In2AlBN4 in Cm
functional: DFT (PBE)
density: 5.697 g/cm³
mean distance to the nearest neighbour: 1.803 Å
lattice constant a: 11.47 Å
lattice constant b: 3.214 Å
lattice constant c: 5.667 Å
β of the conventional cell: 115.6 °

Ti₂Ag in I4/mmm, pressurized to 4.5 GPa
functional: PBE+D2
density of states within about 0.2 eV of the Fermi level: 0.726 states/eV per atom
mean Fermi velocity: 3.297 10⁵ m/s

WMo₃Se₁₂, two-dimensional crystal
functional: DFT (PBEsol)
work function: 4.96 eV

CdHgSSe in R3m
functional: DFT (PBE)
lowest optical phonon at the zone centre (negative if imaginary): 28.22 cm⁻¹

TaNbN2 in Imm2
functional: DFT (PBEsol)
computed band gap: 0.38 eV

Li4NbAg3O8 in C2/m
functional: hybrid DFT (HSE06)
computed band gap: 0.00 eV

Ba₂Sn₂Se₃Te₃ in Cm
functional: DFT (PBEsol)
volume: 33.5 Å³ per atom

PbSiGe₂ in P3m1, biaxial ε∥ = +0.75%, (0001) plane
functional: DFT (r2SCAN)
remark: doubtful
mean Fermi velocity: 3.915 10⁵ m/s

Sn4S7Se in P3m1
functional: rev-vdW-DF2
volume: 23.4 Å³ per atom

PtSSe in P3̄m1, P3̄m1 configuration, 12% heteroatomic pairs
functional: MACE-MPA-0 (machine-learned potential)
remark: doubtful: it includes the strain energy of another functional's geometry
formation energy: -0.29 eV per atom

CaPd₂ZrSn₂ in R3m
functional: DFT (PBE)
density: 6.817 g/cm³
mean distance to the nearest neighbour: 2.767 Å
lattice constant a: 4.614 Å
lattice constant c: 23.06 Å
mean distance from the Pd site to its 8 nearest neighbours: 2.848 Å

AlBN2 in Cmm2
functional: HSE06@PBE
computed band gap: 3.51 eV

Nb4AsP3 in C2, +2% biaxial strain in the (010) plane
functional: DFT (PBEsol)
volume: 16.3 Å³ per atom

TaHfS₂Se₂ in P3m1
functional: PBE+D3(BJ)
computed band gap: 0.00 eV

boehmite (HAlO₂) in Cmc2₁, (010) biaxial strain, ε∥ = +1.6%, ε⊥ = 0
functional: DFT (LDA)
remark: doubtful
hole mass (harmonic mean over directions): 1.091 m_e

TaWS₄ in P6̄m2
functional: rev-vdW-DF2
density: 7.289 g/cm³
mean distance to the nearest neighbour: 2.446 Å
lattice constant a: 3.247 Å
lattice constant c: 12.30 Å
mean distance from the S site to its 3 nearest neighbours: 2.446 Å

NiTa2 in Fm-3m, +1.6% uniaxial strain along [001]
functional: PBE+rVV10L
density of states within about 0.2 eV of the Fermi level: 1.256 states/eV per atom
energy relative to the unstrained cell: 2.064 meV/atom
uniaxial stress, positive in tension: 2.500 GPa

Hf₂SiN₄ in I4̄2d, biaxial ε∥ = +2.4%, (001) plane
functional: DFT (PBE)
volume: 12.8 Å³ per atom

SnPb₃Si in R3m
functional: PET-MAD-S 1.6 (machine-learned potential)
elastic constant C44: 13.77 GPa

TaNbC₂ in P4/mmm
functional: PET-OMat-S (machine-learned potential)
volume: 11.3 Å³ per atom

Nd2CuO4 in I4/mmm
functional: DFT (r2SCAN)
net magnetic moment: 0.83 μB per atom

H-LaBO3 in P21/m, +2% uniaxial strain along [001]
functional: DFT (PBE)
volume: 13.2 Å³ per atom
expt.: unstrained LaBO3 (P21/m): volume = 12.86 Å³/atom (diffraction)

Si3GeN4SeO in P1, P1 order with 54% unlike pairs
functional: DFT (PBEsol)
energy relative to the P1 order with 46% unlike pairs: 64.18 meV/atom

LuYCo₄ in F4̄3m
functional: PET-OMat-S (machine-learned potential)
shear modulus (Hill average): 28.62 GPa
Young's modulus (Hill average): 78.45 GPa
elastic constant C11: 133.3 GPa
elastic constant C12: 84.54 GPa
elastic constant C44: 31.88 GPa

fcc Ag
functional: DFT (PBEsol)
volume: 16.7 Å³ per atom
expt.: volume = 16.87 Å³/atom (diffraction)

PdGe in P6₃/mmc, atoms initially in the NiAs-type arrangement
functional: SCAN
remark: doubtful: it includes the strain energy of another functional's geometry
energy relative to the Pnma structure: 102.9 meV/atom

Rb₂FBr in P4/mbm, uniaxial strain ∥ [100]: -1%
functional: DFT (r2SCAN)
energy relative to the unstrained cell: 0.262 meV/atom
uniaxial stress, positive in tension: -0.275 GPa

Bi₂Se₂Te, two-dimensional crystal, -1% in-plane biaxial strain
functional: HSE06@PBE
electron affinity: 4.53 eV

TlInN₂ in Cm
functional: DFT (LDA)
lowest optical phonon at the zone centre (negative if imaginary): 55.14 cm⁻¹

NaBaTiNbO6 in F-43m
functional: WC
computed smallest direct gap: 1.639 eV

m-ZrO₂, +1.5% uniaxial deformation along [010], cell otherwise fixed
functional: rigid-ion Morse (force field)
energy relative to the unstrained cell: 4.221 meV/atom
uniaxial stress, positive in tension: 7.523 GPa

SrTaNb2O6 in Amm2
functional: DFT (PBEsol)
formation energy: -2.38 eV per atom